Calculated properties

compound & symmetry & method & result & lab value \\
\hline
Ta4FeSi3 & I4/mcm, tetragonal & r²SCAN & on-site magnetic moment m_Fe 2.63 μB & - \\
Fe5B2P & I4/mcm, tetragonal & r²SCAN & on-site magnetic moment m_B -0.09 μB; on-site magnetic moment m_P -0.05 μB & - \\
FeRuIr4 & Pmmm, orthorhombic & r²SCAN & on-site magnetic moment m_Fe 3.05 μB; on-site magnetic moment m_Ru 0.09 μB & - \\
Sc8Ni2In & C2/m & r²SCAN & on-site magnetic moment m_Ni 0.08 μB; on-site magnetic moment m_In -0.04 μB & - \\
FePdPtAg & P4mm, tetragonal & r²SCAN & on-site magnetic moment m_Fe 3.43 μB; on-site magnetic moment m_Pd 0.29 μB; on-site magnetic moment m_Pt 0.36 μB & - \\
Sc2FeRu3 & R-3m, rhombohedral & r²SCAN & on-site magnetic moment m_Sc -0.18 μB; on-site magnetic moment m_Fe 2.70 μB; on-site magnetic moment m_Ru 0.06 μB & - \\
Hf3VSe8 & R-3m & r²SCAN+rVV10 & on-site magnetic moment m_V 1.41 μB & - \\
Ti3Ni2In3 & P-62m, hexagonal & r²SCAN & on-site magnetic moment m_Ti 0.33 μB; on-site magnetic moment m_Ni 0.35 μB & - \\
Sr5Cr3O12Cl & P63, hexagonal & r²SCAN+U & on-site magnetic moment m_Cr 0.77 μB & - \\
NaCl-type gadolinium nitride & - & r²SCAN & on-site magnetic moment m_Gd 6.93 μB; on-site magnetic moment m_N -0.14 μB & GdN (Fm-3m): ordered moment = 7 μB (film, 79.4 nm, for Gd, SQUID saturation magnetisation) \\
NaLiPuBr6 & P-31c, trigonal & r²SCAN+U & on-site magnetic moment m_Pu 4.03 μB; on-site magnetic moment m_Br -0.04 μB & - \\
Sr2NiRuO6 & P4/mnc, tetragonal & r²SCAN+U & on-site magnetic moment m_Ni 1.72 μB; on-site magnetic moment m_Ru 1.11 μB & - \\